Ge2 Sb1 Sc1 Te5 in No. 156, uniaxially strained by -1% along [1-100] by rev-vdW-DF2 => lattice parameter a 4.185 Å, cell parameter along the c axis 17.12 Å, crystallographic density D_x 6.037 g/cm^3, nearest-neighbor distance averaged over all atoms 2.919 Å, shortest Sc–neighbor distance in the first coordination shell 2.880 Å, largest Sc–ligand distance in the first coordination shell 3.016 Å
Cr1 N4 Nb1 Ta2 in No. 156 by GGA-PBE (remark: doubtful) => lattice parameter a 3.194 Å, cell parameter along the c axis 11.28 Å, crystallographic density D_x 9.377 g/cm^3, nearest-neighbor distance averaged over all atoms 1.957 Å, shortest N–neighbor distance in the first coordination shell 1.845 Å, largest N–ligand distance in the first coordination shell 2.178 Å
LiScS2 in P3m1 by PBE+D3(BJ) => atomic volume 20 A^3/atom
Al3 Ga3 In2 N8 in No. 6, +3.38% shear deformation between [001] and [010] by GGA-PBEsol => calculated bandgap 0.9 eV
Al2 Pb1 in No. 139 by PBE+D3(BJ) => atomic volume 21 A^3/atom
Al2 Ga1 In1 P4 in No. 160, uniaxially strained by +1.5% along [0001] by revPBE+D3(BJ) => calculated direct band gap 1.339 eV
Hf1 O4 Si1 in No. 65 by GW (G₀W₀@PBEsol) => calculated direct band gap 3.682 eV
ordered AlP0.25As0.75 in No. 25 by GFN1-xTB (tight binding) => lowest optical-branch frequency at the BZ center (negative for an imaginary mode) 57.58 cm-1
Cd1 Hg1 Se1 Te1 in No. 156 by PET-OMAD-S (machine-learned potential) (remark: without LO-TO splitting) => highest phonon wavenumber at q = 0 (without LO–TO splitting) 160 cm-1
Al1 Bi2 Fe1 O6 in No. 146, uniaxially strained by +2.4% along [1-100] by SevenNet-0 (machine-learned potential) (remark: not the ground state) => strain-induced change in total energy 2.583 meV/atom, uniaxial tensile stress (negative in compression) 2.903 GPa
NiAs-type NiBi by DFT-LDA (remark: without LO-TO splitting) => highest phonon wavenumber at q = 0 (without LO–TO splitting) 227 cm-1
Al2 O6 Sr1 Zr1 in No. 121 by GGA-PBEsol => atomic volume 10 A^3/atom
Mo1 O9 Re2 in No. 139, I4/mmm ordered phase, 56% dissimilar pairs by PET-OMat-S (machine-learned potential) => energy per atom referenced to the P4/mmm atomic arrangement 0.856 meV/atom
GaAlN2 in P3m1 by GGA-PBEsol => hole effective mass (harmonic mean over directions) 0.661 m0
2H-AlP, uniaxially strained by -1% along [1-100] by BLYP => lowest optical-branch frequency at the BZ center (negative for an imaginary mode) 113.0 cm-1
F6 Li2 Mn1 in No. 163 by GGA-PBE (remark: doubtful: it includes the strain energy of another functional's geometry) => relative total energy (P-3m1 phase taken as zero) -20.11 meV/atom
ordered Al0.75In0.25N in No. 221 by r²SCAN => average electron effective mass 0.36 m0
YTlSSe in R3m by MACE-MPA-0 (machine-learned potential) => elastic constant C44 19.37 GPa, Poisson's ratio (Voigt–Reuss–Hill average) 0.249, polycrystalline longitudinal sound velocity 3.314 km/s, isotropic aggregate V_S 1.915 km/s, Debye temperature (elastic) 207.6 K
Cd1 O3 Si1 in No. 12, lattice parameters set to HgSiO3 values by vdW-DF (remark: doubtful) => hole effective mass (harmonic mean over directions) 2.354 m0
Li1 Pd1 Si2 in No. 63 by r²SCAN => calculated bandgap 0.0 eV
MoAs2 in C2/m, on the lattice of NbAs2 by r²SCAN+rVV10 => electronic DOS in a window of about ±0.2 eV centered on the Fermi energy 0.422 states/eV per atom
Lu1 O7 Rb1 V2 in No. 123 by r²SCAN => net spin moment 0.0 Bohr magnetons per atom
CsKTeCl6 in F-43m, +4.5% biaxial strain in the (111) plane, other dimensions held by GGA-PBE (remark: doubtful) => average electron effective mass 0.78 m0
Cd2Si2As3Cl3 in Cm by rev-vdW-DF2 => average first-shell bond length around the Cl site 2.627 Å
In1 Li1 Te2 in No. 166 by MACE-MPA-0 (machine-learned potential) => atomic volume 28 A^3/atom
Al1 Ga5 N6 in No. 8 by GGA-PBE => shortest Ga–neighbor distance in the first coordination shell 1.957 Å, largest Ga–ligand distance in the first coordination shell 1.990 Å
zinc blende SiC, +2% axial strain along [001] at fixed cross-section by GGA-PBEsol (remark: without LO-TO splitting) => highest phonon wavenumber at q = 0 (without LO–TO splitting) 788 cm-1; vs experiment: unstrained SiC (3C (zinc blende), F-43m): highest zone-centre phonon = 797.5 cm⁻¹ (292 K, FTIR reflectance)
ordered MgS0.6Se0.4 in No. 8 by PET-OMat-S (machine-learned potential) => lowest optical-branch frequency at the BZ center (negative for an imaginary mode) 64.06 cm-1
Hg3 O1 Te5 Zn3 in No. 156 by r²SCAN => crystallographic density D_x 6.906 g/cm^3, nearest-neighbor distance averaged over all atoms 2.579 Å, lattice parameter a 4.347 Å, cell parameter along the c axis 21.33 Å, average nearest-neighbor distance at the 4-coordinate O site 2.442 Å
half-Heusler ScNiBi in No. 216, (001) biaxial strain, ε = -0.8% by SevenNet-0 (machine-learned potential) (remark: without LO-TO splitting) => highest phonon wavenumber at q = 0 (without LO–TO splitting) 187 cm-1
Al3 As7 Ga3 In1 in No. 8 by GGA-PBEsol => crystallographic density D_x 4.686 g/cm^3, nearest-neighbor distance averaged over all atoms 2.464 Å, lattice parameter a 13.43 Å, cell length b 4.052 Å, cell parameter along the c axis 12.16 Å, β (conventional cell) 95.78 deg
ordered In0.5Al0.5N in No. 156 by DFT-LDA => heat of formation -1.0 eV/atom